According to G₀W₀@HSE06, AgCoF3 (R-3c) (start: HSE06) has a HSE06+G0W0 band gap of 4.57 eV, a G0W0/HSE06 lowest spin-allowed direct bandgap of 4.62 eV, a CBM spin splitting ΔE_CBM (G₀W₀/HSE06) of 0.00 eV and a VBM exchange splitting ΔEex (G₀W₀/HSE06) of 0.00 eV.
Experiment gives Na5Zr2F13 (C2/m) a volume of 13.34 Å³/atom (diffraction). According to r2SCAN0, Na5Zr2F13 (C2/m) has a mean atomic volume of 13.0 Å³ per atom.
Measurements on AlF3 (R-3c) find a formation enthalpy of -1504 kJ/mol (298 K). At the r2SCAN meta-GGA level, cubic AlF3 shows an E_f of -3.85 eV atom⁻¹.
According to r2SCAN+rVV10, NaHS (P21/m) has a mean atomic volume of 16.6 Å³ per atom.